Simulation summary

## antimony telluride, 2D sheet
PET-MAD-S 1.6 (machine-learned potential) results
average in-plane Young's modulus Y2D: 44.46 N/m

## LaBO3 (space group Pnma)
GGA-PBEsol results
remark: without LO-TO splitting
highest Γ-point phonon frequency: 1360 1/cm

## LiH2OCl (space group Cmcm), +1.5% biaxial strain in the (100) plane
PBE+D3 results
computed bandgap energy: 5.3 eV

## 3C-silicon carbide (space group F-43m), [001] axis strained uniaxially by +1%
Tersoff (force field) results
mean atomic volume: 10 A^3/atom
experiment: unstrained SiC (F-43m): volume = 10.35 Å³/atom (diffraction)

## orthorhombic AlMoW (space group Imm2)
GGA-PBE results
DOS within ~0.2 eV of EF: 0.643 states/eV per atom
mean Fermi velocity ⟨vF⟩: 4.842 10⁵ m/s

## orthorhombic HfN4V3 (space group Cmmm)
r2SCAN meta-GGA results
remark: doubtful
magnetic moment: 0.2 μ_B/atom

## α-mercuric iodide (space group P4_2/nmc), +1.2% equibiaxial strain in (001)
PBEsol0 results
computed bandgap energy: 2.5 eV
experiment: unstrained HgI2 (tetragonal, P42/nmc): band gap = 2.13 eV (298 K)

## orthorhombic barium titanate (space group Amm2), -1.2% equibiaxial strain in (001)
DFT-LDA results
average electron effective mass: 0.65 m0
experiment: unstrained BaTiO3 (P4mm): electron mass = 6.5 m_e

## rhombohedral Al3CdGaO8Zn (space group R3m), +0.75% equibiaxial strain in (0001)
GGA-PBEsol results
cell length a: 5.886 Å
unit cell dimension c: 14.46 Å
theoretical density: 5.241 g/cm3
average distance from each atom to its closest neighbor: 1.950 Å
shortest bond length from Ga to its first coordination sphere: 1.982 Å
maximum first-shell Ga–neighbour separation r_max: 2.019 Å

## tetragonal BaNbO2S (space group P4/mmm)
DFT-LDA results
theoretical density: 5.989 g/cm3
average distance from each atom to its closest neighbor: 2.299 Å
cell length a: 4.120 Å
unit cell dimension c: 4.806 Å
average distance from the Ba site to its 12 nearest neighbors: 3.081 Å

## trigonal AuCl6MnRb2 (space group P-3m1)
r2SCAN meta-GGA results
DOS within ~0.2 eV of EF: 0.401 states/eV per atom
spin polarisation of the electronic states near the Fermi level: 97.08 %
maximum local spin moment: 4.327 Bohr magnetons

## monoclinic CdMg3O8Zn4 (space group Pm), -1.2% equibiaxial strain in (001)
GGA-PBE results
ΔE vs. the undeformed cell: 2.064 meV atom⁻¹
half-trace of the in-plane stress tensor (compression negative): -1.961 GPa

## monoclinic C5Sn6 (space group C2/m)
GGA-PBEsol results
cell length a: 5.922 Å
lattice parameter b: 10.09 Å
unit cell dimension c: 5.925 Å
theoretical density: 7.742 g/cm3
average distance from each atom to its closest neighbor: 2.349 Å
conventional unit cell angle β: 110.6 degrees

## Ga4Al4N7As (space group Cm)
GGA-PBEsol results
DOS within ~0.4 eV of EF: 0.043 states/eV per atom

## SrNi2Ge2 (space group I4/mmm), at 6 GPa
AM05 results
DOS within ~0.2 eV of EF: 0.655 states/eV per atom

## tetragonal zircon BiVO4 (space group I41/amd)
GGA-PBE results
theoretical density: 6.066 g/cm3
average distance from each atom to its closest neighbor: 1.845 Å
cell length a: 7.398 Å
unit cell dimension c: 6.481 Å
shortest Bi nearest-neighbor distance: 2.419 Å
experiment: density = 6.25 g/cm³ (dreyerite, X-ray), a = 7.305, c = 6.463 Å (300 K, synchrotron powder XRD)